Simulation summary

At the PBEsol level, YScZnIn(110) surface [F-43m, cubic] (t_film = 10.0 Å) shows a calculated band gap of 0.00 eV.
At the TM level, the (010) surface of Sc6SiSe5 [C2/m] (17.2 Å film) shows a calculated band gap of 0.00 eV.
According to r2SCAN, SnC(11-20) surface [R-3m, rhombohedral] (t_film = 5.3 Å) has a calculated band gap of 0.00 eV.
According to LDA, a (0001) surface slab of RuIr2Co2 (slab thickness of about 10 Å, indexed in the ordered cell, Ir atoms nearest the surface replaced with Rh) has a calculated band gap of 0.00 eV.
According to r²SCAN+rVV10, the (11-20) surface of Co3PdNi2 [P3m1] (6.3 Å film) has a calculated band gap of 0.00 eV.
Experiment gives ZnIn2S4 (P63mc) a band gap of 2.4 eV (hexagonal, powder, UV-vis diffuse reflectance). According to HSE06, ZnIn2S4 [P63mc, hexagonal] has a calculated band gap of 1.04 eV.
At the WC level, CuAg3Cd2Ge2Te8 [C2, monoclinic] shows a calculated band gap of 0.00 eV.
At the HSE06 level, CaLa2Te3 [P-3m1, trigonal] shows a calculated band gap of 0.00 eV.
At the r2SCAN level, Ti3Pd2 [P4/mmm] shows a calculated band gap of 0.00 eV.
According to r²SCAN+SOC, the (110) surface of Mg4AgGa5 [P4/mmm] (4.2 Å film) has a calculated band gap of 0.00 eV.
According to HISS, a (100) surface slab of Mg2ScSn3 (~9 Å slab cut parallel to {110} of the tetragonal parent structure, with In occupying the outermost Mg sites) has a calculated band gap of 0.00 eV.
According to LDA, scheelite-type LiBiF4 has a calculated band gap of 4.66 eV.